DFT results

When monoclinic Ag2InBi2 (P21/m) is calculated with r²SCAN+rVV10, the cell volume per atom is 24.9 A^3/atom.

We ran r²SCAN on monoclinic Ca2Zn (C2/m) and found that its cell volume per atom is 31.8 A^3/atom.

When monoclinic EuIn4 (C2/m) is calculated with r²SCAN, the cell volume per atom is 27.8 A^3/atom. In the lab, it shows a volume of 27.29 Å³/atom (diffraction).

We ran r²SCAN on orthorhombic YbPdGe2 (Immm) and found that its cell volume per atom is 19.3 A^3/atom.

We ran r²SCAN on tetragonal Zr2TiAu (P42/mmc) and found that its cell volume per atom is 19.6 A^3/atom.

When tetragonal RhZnAl4 (I41/amd) is calculated with r²SCAN, the cell volume per atom is 17.0 A^3/atom.

When tetragonal LiSr2AgO4 (P4/mmm) is calculated with r²SCAN, the cell volume per atom is 13.8 A^3/atom.

When monoclinic BaLaGaS4 (P21/m) is calculated with r²SCAN+rVV10, the cell volume per atom is 25.6 A^3/atom.

We ran r²SCAN+rVV10 on monoclinic Ba6BiP2Br3 (C2/m) and found that its cell volume per atom is 38.8 A^3/atom.

When monoclinic Sr2YScS4 (P2/m) is calculated with r²SCAN, the cell volume per atom is 22.8 A^3/atom.

When monoclinic FePt3Al (C2/c) is calculated with r²SCAN, the cell volume per atom is 14.5 A^3/atom.

We ran r²SCAN on monoclinic Cu3MnSe2S2 (C2) and found that its cell volume per atom is 19.4 A^3/atom.